According to rev-vdW-DF2, a sheet of HfSnTeS3 has a calculated energy gap of 0.00 eV.

At the BEEF-vdW level, AgHgPS4 (I-4) shows a calculated energy gap of 1.33 eV. In the lab, AgHgPS4 (Pc) shows a band gap of 2.63 eV (optical band gap).

At the r²SCAN level, Na2SnSeTe (P2_1/m, no. 11) shows a calculated energy gap of 1.09 eV.

At the r²SCAN+rVV10 level, HfRuI6 (P-31m, no. 162) shows a calculated energy gap of 1.43 eV.

At the PBEsol level, Li2SrSe2 (P-3m1, no. 164) shows a calculated energy gap of 2.80 eV.

According to mBEEF, ZnTaNi2 (P4/mmm, no. 123) has a calculated energy gap of 0.00 eV.

At the N12-SX level, InRhF6 (R-3, no. 148) shows a calculated energy gap of 3.94 eV.

At the HSE06 level, InVO4 (indium vanadate) (I4_1/a, no. 88) (+1.5% [100]/[001] shear strain) shows a calculated energy gap of 3.20 eV.

According to LDA, Ca2Ir3As4 (P4mm, no. 99) (uniaxial ε_[001] = +1.5%, ε_⊥ = 0) has a calculated energy gap of 0.00 eV.

At the B1WC level, AlIn5P6 (P31m, no. 157) shows a calculated energy gap of 1.85 eV.

According to r²SCAN+D3(BJ), C6H8N8O8 (C2/m, no. 12) (at 4.5 GPa) has a calculated energy gap of 0.90 eV.

According to r²SCAN, MnNi5 (C2/m) has a calculated energy gap of 0.00 eV.

At the HSE06+D3 level, C8H4Sb2 (P2_1/c, no. 14) shows a calculated energy gap of 1.40 eV.

According to TPSSh, BaPbTe2 (P4/mmm) has a calculated energy gap of 1.67 eV.

At the r²SCAN+SOC level, ordered Ge0.5Si3.5C (Imm2, no. 44) (+2.25% [010]/[001] shear strain) shows a calculated energy gap of 0.00 eV.

At the r²SCAN+D3(BJ) level, CsCl-type cadmium(II) oxide (at 6 GPa) shows a calculated energy gap of 0.00 eV. In the lab, CdO (Fm-3m) at ambient pressure shows an optical gap of 2.3 eV.

According to evGW@r²SCAN, S (sulphur) (P3_221, no. 154) (+1.5% (11-20) biaxial strain) has a calculated energy gap of 4.50 eV. Experiment gives unstrained S (orthorhombic, Fddd) a band gap of 2.6 eV.

According to SCAN, PdCu2Te6 (P-31m) has a calculated energy gap of 0.00 eV.

At the r²SCAN level, Ta3NbO10 (Cm) (at 4 GPa) shows a calculated energy gap of 2.41 eV.

At the HSE06 level, NaCu2InTiSe4 (P-42m, no. 111) (fixed Cu2AgInTiSe4 cell) shows a calculated energy gap of 1.99 eV.

At the GW (G0W0@HSE06) level, CTe2 (carbon ditelluride) (P4_2/mnm, no. 136) shows a calculated energy gap of 2.47 eV.

At the HSEsol level, WSe2 (tungsten diselenide) (Pa-3, no. 205) (at 8 GPa) shows a calculated energy gap of 0.00 eV. In the lab, WSe2 (P63/mmc) shows a band gap of 1.2 eV (n-type).

According to LDA, TaSn4S10 (P-3m1, no. 164) has a calculated energy gap of 0.00 eV.

At the HSE06 level, Al4NbC5 (I4/m, no. 87) shows a calculated energy gap of 0.00 eV.